Simulation summary

[GGA-PBEsol] GaTe, sheet, -1.2% biaxial strain in its plane: electron affinity = 3.8 eV
[HSEsol] MgZnO2 (Pm): calculated smallest direct gap = 3.381 eV; vs experimental value: MgZnO2 (alloy, P63mc): band gap 4.5 eV (film)
[GGA-PBEsol] As2Se3, sheet, +0.8% biaxial strain in its plane: lowest optical phonon at the zone centre (negative if imaginary) = 24.43 cm⁻¹
[PBE+D2] ferrous chloride (C2/m) (remark: not the ground state): magnetic moment = 0.0 μB per atom; vs experimental value: FeCl2 (R-3m): saturation moment per atom 1.467 μB (single crystal, in a saturating field, 4.2 K, saturation magnetisation above the metamagnetic transition)